DFT results

formula	symmetry	system	functional	remark	result	experimental value
scheelite-type CaZnF$_4$	-	neutral Ca vacancy, 24-atom host supercell	PBE	-	theoretical width of the largest electronic gap close to E$_F$ 5.258 eV; theoretical energy of the lowest unoccupied state relative to the highest occupied state 0.051 eV	-
low cristobalite (SiO$_2$)	-	neutral Si vacancy, 24-atom host supercell	SCAN	-	theoretical width of the largest electronic gap close to E$_F$ 3.860 eV; theoretical energy of the lowest unoccupied state relative to the highest occupied state 0.805 eV	undoped SiO2 (phase not stated): band gap = 9.0 eV (indirect)
layered LiNbO$_2$	-	Ti replacing Nb, +1% (0001) epitaxial strain, dopant fraction 1/8	r2SCAN	-	theoretical width of the largest electronic gap close to E$_F$ 1.266 eV; theoretical energy of the lowest unoccupied state relative to the highest occupied state 0.000 eV	-
AlBN2	P3m1	neutral H interstitial, under -1% of biaxial strain in the (0001) plane, 36-atom cell	PBE0@PBE	doubtful	theoretical width of the largest electronic gap close to E$_F$ 2.409 eV	-
cubic CeO$_2$	-	neutral Ce vacancy, 24-atom host supercell	SCAN	-	theoretical width of the largest electronic gap close to E$_F$ 1.583 eV; theoretical energy of the lowest unoccupied state relative to the highest occupied state 0.000 eV	undoped CeO2 (fluorite, Fm-3m): band gap = 3.2 eV (single crystal, UV-visible absorption)
SnSiO$_4$	No. 65	N replacing O (4-fold site), 6.25% N doping	r2SCAN	-	theoretical width of the largest electronic gap close to E$_F$ 2.066 eV; theoretical energy of the lowest unoccupied state relative to the highest occupied state 2.066 eV	-
Zr2TiSnN4Cl4	Fmm2	neutral Ti-on-Zr antisite, 36-atom cell	r²SCAN+rVV10	-	theoretical width of the largest electronic gap close to E$_F$ 1.692 eV; theoretical energy of the lowest unoccupied state relative to the highest occupied state 1.692 eV	-
InAl$_5$N$_6$	No. 8	neutral Al vacancy (site 4 of 5), 36-atom host supercell	mBJ	-	theoretical width of the largest electronic gap close to E$_F$ 1.504 eV; theoretical energy of the lowest unoccupied state relative to the highest occupied state 0.795 eV	-